First-principles data

Calculations on the (001) surface of Ca2Y4NiGaGe4 in P21/m with RPBE (remark: on (001), with the saddle 0.67 eV below the gas) yield an Ea(N₂(g) dissociative adsorption, RPBE) of 0.00 eV.

With an optimally tuned hybrid with spin-orbit coupling, we obtain for tetragonal SrPdSnSe₂S₂ in P4/nbm, no. 125 a calculated band gap of 2.34 eV.

Calculations on cubic MnCu₇ in Fm3̄m, no. 225 with DFT (r2SCAN) yield a net magnetization of 0.00 μB per atom.

With DFT (r2SCAN), we obtain for the (001) surface of CsBa2CaGe4 in Pmmn a surface energy of 0.07 J/m².

With DFT (r2SCAN), we obtain for tetragonal Cu₂MgSiTe₄ in I4̄, no. 82 a r2SCAN electronic dielectric constant of 9.70.

Calculations on triclinic NaMgAl₆Te₁₀ in P1, no. 1 with r²SCAN+rVV10 yield a volume per atom of 31.9 Å³/atom.

Calculations on monoclinic Ge₃SbAs₂ in C2/m, no. 12 with r²SCAN+rVV10 yield a net magnetization of 0.00 μB per atom.

Calculations on monoclinic Ba₃Sn(PF₆)₈ (010) in Cm, no. 8 with r²SCAN+rVV10 yield a surface energy of 0.21 J/m².

In experiments on SnO2 (P42/mnm), the volume is 11.91 Å³/atom (diffraction). With r²SCAN+rVV10, we obtain for alpha-PbO2-type stannic oxide a volume per atom of 11.8 Å³/atom.

Calculations on cubic Cd₂Pt₂O₇ in Fd3̄m, no. 227 with DFT (r2SCAN) yield a volume per atom of 11.8 Å³/atom.

Calculations on the P_Te defect in monoclinic Mg₂CdBe₂Te₅ in Cc, no. 9 with r²SCAN+rVV10, against HSE06's band edges yield an ionisation energy of the P acceptor (EA − E_VBM) of 0.46 eV and a trap depth of the deepest defect level, relative to the nearest band edge of 0.46 eV.

With DFT (r2SCAN), we obtain for tetragonal CuAg₅In₂ (113) in P4/mmm, no. 123 a surface energy of 0.80 J/m².

Calculations on Ca2LaMg2Si2O8(AsO4) in I41/acd with a hybrid's calculation of manganese's light (HSE06 ΔSCF on r²SCAN+U's structure, scaled to measurement) yield a Mn²⁺ emission energy of 1.59 eV.

With hybrid DFT (HSE06), we obtain for triclinic K₃AgMg₄(AsO₄)₂(PO₄)₂·4H₂O in P1, no. 1 a calculated band gap of 4.94 eV.

With DFT (r2SCAN), we obtain for monoclinic LiGdMo₂O₈ (lithium gadolinium molybdate) in P2/c, no. 13 (remark: the magnetic order is undecided) a maximum local magnetic moment of 6.84 μ_B, a magnetization of 0.00 T and an energetic preference for ferromagnetism over the lowest-lying alternative ordering of 0.0 meV per magnetic atom.

Measurements on MgWO4 (wolframite, P2/c) find a band gap of 4.06 eV (direct, optical absorption). With hybrid DFT (HSE06), we obtain for monoclinic MgWO₄ (magnesium tungsten oxide) in C2/m, no. 12 a calculated Eg^dir of 5.93 eV and a calculated Eg^SOC of 5.88 eV.